According to DFT (r2SCAN), CeNb3O9 in Ima2 has a density of 5.14 g/cm³, an energy above competing phases of 44 meV/atom, a cohesive energy of 6.83 eV/atom and a states at Fermi level of 0.14 per eV per atom.

At the DFT (r2SCAN) level, La5Ni2Sn in #63 shows a formation energy of -0.35 eV/atom.

According to r2SCAN+rVV10, Sr2FeO3Br in #129 has a volume of 16.6 Å³/atom. Experiment gives it a volume of 16.72 Å³/atom (diffraction).

According to DFT (r2SCAN), NaFeSe2 in I-42d has a density of 3.71 g/cm³, an energy above competing phases of 22 meV/atom and a cohesive energy of 3.47 eV/atom.

According to DFT (r2SCAN), MnAlB in #63 has a lead of the lowest order, collinear or not, over parallel spins of 97 meV per magnetic atom.

At the DFT (r2SCAN) level, ScPdSn in #189 shows a formation energy of -0.88 eV/atom.

At the r2SCAN+D4 level, Hf2I3Br3 in #59 shows a volume of 35.7 Å³/atom.

According to DFT (r2SCAN), MnCo2P in #225 has a lead of parallel spins over the best other order of 225.8 meV per magnetic atom.

At the GW (G0W0@r2SCAN) level, lithium aluminum disulfide (LiAlS2) in #33 (start: r²SCAN) shows a calculated band gap of 6.33 eV.

According to hybrid DFT (HSE06), Ra2LaPaO6 in #12 has a calculated least direct gap of 5.20 eV and a density of 8.31 g/cm³.

According to r2SCAN+rVV10, CaTiIrO6 in #4 has a volume of 11.9 Å³/atom.

According to DFT (PBE), CeScCo4 in #216 has a volume of 14.2 Å³/atom.

At the DFT (r2SCAN) level, Y3Ru2Si3 in #63 shows a magnetic moment of 0.00 μB/atom.

At the r2SCAN+U level, iron monoxide (FeO) in #12 shows a formation energy of -1.34 eV/atom. In experiments on FeO (Fm-3m), the formation enthalpy is -272 kJ/mol.

At the G0W0@r2SCAN level, YAl(BO3)2 in #148 shows a calculated excess of the least direct gap over the band gap by G0W0, before the exciton of 0.12 eV.

At the DFT (r2SCAN) level, RbLuBeF6 in #11 shows a magnetic moment of 0.00 μB/atom.

At the DFT (PBE) level, yttrium monochloride (YCl) in #166 shows a magnetic moment of 0.39 μB/atom.

According to hybrid DFT (HSE06), palladous chloride (PdCl2) in #74 has a calculated least direct gap of 1.71 eV.

At the r2SCAN+rVV10 level, CsInBr2 in #26 shows a formation energy of -1.37 eV/atom.

At the r2SCAN+rVV10 level, MoNS in #166 shows a formation energy of -0.47 eV/atom.

At the DFT (PBE) level, TaRu in P2/m shows a formation energy of -0.32 eV/atom.

According to r2SCAN+D3, KSb in P21/c has a density of 3.58 g/cm³ and an energy above competing phases of -43 meV/atom. Experimentally, it has a density of 3.52 g/cm³ (X-ray).

At the a study of an altermagnet's splitting in HSE06 (with r2SCAN's k-mesh correction) level, AgCoSeCl in #24 shows a mean altermagnetic splitting in HSE06 of 0.098 eV.

At the DFT (r2SCAN) level, PaIn3 in Pm-3m shows a largest atomic moment of 1.12 μB, a magnetisation of 0.00 T, a size of the spin polarisation at Fermi level of 0.0 % and a lead of parallel spins over the best other order of -31 meV per magnetic atom.

According to PBE+U, lithium cobalt(II) phosphate (LiCoPO4) in #7 has a calculated band gap of 3.52 eV. As measured, LiCoPO4 (Pnma) has an optical gap of 4.6 eV (powder, main absorption edge in diffuse reflectance).

According to DFT (r2SCAN), Mn3InCr2O9 in P63cm has a formation energy of -2.10 eV/atom.

According to DFT (r2SCAN), rocksalt lead monotelluride has a volume of 34.9 Å³/atom. Measurements on it find a volume of 33.73 Å³/atom (diffraction).

At the DFT (r2SCAN) level, MgZrIr2 in #225 shows a shear modulus of 97 GPa and a Young's modulus of 249 GPa.

According to vdW-DF3-opt2, indium(II) selenide (InSe) in #12 has a density of 5.10 g/cm³ and an energy above competing phases of 42 meV/atom. When InSe (phase not stated) is measured, the density is 5.55 g/cm³.

According to DFT (r2SCAN), BaSrGeO4 in Pnma has a calculated least direct gap of 4.84 eV.

According to DFT (r2SCAN), Ta2Fe3Ni in #194 has a magnetic moment of 0.00 μB/atom.

At the DFT (PBE) level, LiFeS2 in #33 shows a largest atomic moment of 3.01 μB, a magnetisation of 0.00 T and a lead of parallel spins over the best other order of -526 meV per magnetic atom.